DFT results

We ran LDA on Ga2AgTi (P-6m2) and found that its volume is 16 Å³ per atom.

As measured, Y (P63/mmc) has a volume of 33.18 Å³/atom (diffraction). We ran GGA-PBEsol on hcp Y (P63/mmc) and found that its volume is 31 Å³ per atom.

When Pt2Si (I4/mmm) is measured, the volume is 15.49 Å³/atom (diffraction). We ran r²SCAN on Pt2Si (I4/mmm) and found that its volume is 15 Å³ per atom.

Measurements on Ge (Fd-3m) at ambient pressure find a volume of 22.63 Å³/atom (298 K, diffraction). We ran PET-OMAD-S (machine-learned potential) on diamond-cubic Ge (Fd-3m) (at 1.5 GPa) and found that its volume is 22 Å³ per atom.

Measurements on unstrained TiB2 (P6/mmm) find a volume of 8.55 Å³/atom (diffraction). We ran GGA-PBE on hexagonal TiB2 (+2.4% uniaxial strain along [1-100]) and found that its volume is 9 Å³ per atom.

We ran GGA-PBEsol on SnPtO2 (R-3m) and found that its volume is 14 Å³ per atom.

In the lab, AuIn2 (Fm-3m) at ambient pressure shows a volume of 22.91 Å³/atom (diffraction). When AuIn2 (Fm-3m) (at 2 GPa) is calculated with r²SCAN, the volume is 23 Å³ per atom.

We ran LDA on PbHgF4 (P4/mmm) and found that its volume is 15 Å³ per atom.

Measurements on SrO (Fm-3m) find a volume of 17.19 Å³/atom (298 K, diffraction). We ran r²SCAN on rock-salt SrO (Fm-3m) and found that its volume is 17 Å³ per atom.

We ran PET-OMAD-S (machine-learned potential) on Heusler HfPd2Al (Fm-3m) and found that its volume is 16 Å³ per atom.

As measured, unstrained W2Hf (Fd-3m) has a volume of 18.08 Å³/atom (diffraction). We ran GGA-PBEsol on C15 W2Hf (+0.5% uniaxial strain along [111]) and found that its volume is 18 Å³ per atom.

We ran LDA on NbW3 (Pm-3m) and found that its volume is 16 Å³ per atom.